With DFT-PBEsol, we obtain for MnFePd$_{3}$Ni$_{3}$ (space group P4mm) a lattice constant a of 3.725 Å, a lattice constant c of 7.219 Å, a density of 10.05 g/cm³, a mean distance to the nearest neighbour of 2.513 Å, a shortest distance from Ni to its first shell of neighbours of 2.427 Å and a longest distance from Ni to its first shell of neighbours of 2.634 Å.

In experiments on YZn (Pm-3m), the Debye temperature is 306.8 K (single crystal, from elastic constants, single-crystal elastic constants). Calculations on B2 YZn (space group Pm-3m) with DFT-PBE yield a Poisson's ratio (Hill average) of 0.271, a longitudinal speed of sound in a polycrystal of 4.175 km/s, a transverse speed of sound in a polycrystal of 2.340 km/s and an elastic Debye temperature of 273.7 K.

Calculations on a free-standing 2D crystal of GeBi$_{2}$Te$_{4}$ with LAK (remark: doubtful) yield an ionization energy of 5.17 eV.

With DFT-PBE, we obtain for HfSi3C2Ge2 (space group P3m1) (at 8 GPa) a lattice constant a of 3.065 Å, a lattice constant c of 13.97 Å, a density of 6.310 g/cm³, a mean distance to the nearest neighbour of 2.113 Å, a shortest distance from Ge to its first shell of neighbours of 2.381 Å and a longest distance from Ge to its first shell of neighbours of 2.640 Å.

Calculations on MoAg (space group Cmmm) (-0.8% biaxial strain in the (001) plane) with DFT (LDA) yield a density of states within about 0.2 eV of the Fermi level of 0.641 states/eV per atom, a mean Fermi velocity of 5.835 10⁵ m/s, an energy relative to the unstrained cell of 2.615 meV/atom and a mean in-plane stress, positive in tension of -3.348 GPa.

Calculations on NbW2Si6 (space group C222) (+1% uniaxial strain along [100]) with DFT-PBEsol yield a longest distance from Si to its first shell of neighbours of 2.755 Å and a mean transverse strain of -0.170 %.

With r2SCAN+rVV10, we obtain for GeZnO2 (space group Pmc21) a hole mass (harmonic mean over directions) of 1.011 m_e.

With DFT-PBEsol, we obtain for half-Heusler TiNiSi a calculated smallest direct gap of 1.256 eV.

Measurements on InSe (phase not stated) find a formation enthalpy of -118 kJ/mol (powder, 298.15 K, uncertainty 13 kJ/mol, auxiliary data not documented, oxygen combustion calorimetry). With DFT-r2SCAN, we obtain for ε-InSe (remark: doubtful: it includes the strain energy of another functional's geometry) a formation energy of -0.67 eV per atom.

With optB88-vdW, we obtain for monoclinic Ba4Y2ScAlSe10 (space group Cm) a hole mass (harmonic mean over directions) of 0.493 m_e.

With DFT-PBE, we obtain for TiMoN (space group I-4m2) a lattice constant a of 4.246 Å, a lattice constant c of 8.029 Å, a density of 7.241 g/cm³ and a mean distance to the nearest neighbour of 2.083 Å.

With rev-vdW-DF2, we obtain for SnO (space group Cmc21) an electron effective mass of 0.29 electron masses.

With PET-OMat-S (machine-learned potential), we obtain for HfZrO4 (space group P-4m2) a volume of 11.4 Å³ per atom.

Experiment gives AlAs (zinc blende, F-43m) a band gap of 2.2 eV (300 K). Calculations on AlAs (space group Pa-3) with DFT-HSE06 yield a calculated band gap of 0.99 eV.

Experiment gives KNbO3 (orthorhombic perovskite, Amm2) a highest zone-centre phonon of 600 cm⁻¹ (ceramic, 300 K, Raman). With PET-OMat-S+D3(BJ) (machine-learned potential), we obtain for KNbO3 (space group C2/m) (remark: without LO-TO splitting) a highest zone-center phonon of 717 cm⁻¹.

With DFT-PBEsol, we obtain for ordered HgS$_{0.5}$Te$_{0.5}$ (space group P3m1) (+2% [0001] uniaxial strain, lateral dimensions fixed) a mean distance to the nearest neighbour of 2.637 Å, a shortest distance from Te to its first shell of neighbours of 2.788 Å and a longest distance from Te to its first shell of neighbours of 2.840 Å.

Calculations on Ni2CuSn (space group Ama2) (+1% biaxial strain in the (001) plane, other dimensions held) with DFT-PBEsol yield a mean distance to the nearest neighbour of 2.536 Å, a shortest distance from Cu to its first shell of neighbours of 2.506 Å and a longest distance from Cu to its first shell of neighbours of 2.822 Å.

Calculations on AgAu7 (space group Fm-3m) with PET-OMat-S (machine-learned potential) yield a longitudinal speed of sound in a polycrystal of 2.860 km/s, a transverse speed of sound in a polycrystal of 0.773 km/s and an elastic Debye temperature of 100.4 K.

With LAK, we obtain for MgAl2HfO6 (space group P4/mmm) a hole mass (harmonic mean over directions) of 1.784 m_e.

With DFT-PBE, we obtain for Sr3Ru2SnO9 (space group Cmmm) (+1.5% biaxial strain in the (001) plane, other dimensions held) a density of states within about 0.4 eV of the Fermi level of 0.320 states/eV per atom, a spin polarisation near the Fermi level of -23.61 %, a largest spin moment on one atom of 1.454 μB and a mean in-plane stress, positive in tension of 5.277 GPa.

With DFT (LDA), we obtain for AgMo$_{3}$ (space group Pm-3m) a formation energy of 0.35 eV per atom.

Calculations on orthorhombic TeCrO6 (space group #38) with TPSS yield a density of states within about 0.2 eV of the Fermi level of 0.157 states/eV per atom.

With PET-OMat-S+D3(BJ) (machine-learned potential), we obtain for ordered MgBr$_{1.5}$I$_{0.5}$ (space group P3m1) a volume of 28.1 Å³ per atom.

With PET-OMAD-S+D3(BJ) (machine-learned potential), we obtain for HgMg$_{2}$SeTe$_{2}$ (space group P3m1) (biaxially strained by -1.2% in the (0001) plane) a lowest optical phonon at the zone centre (negative if imaginary) of 14.47 cm⁻¹.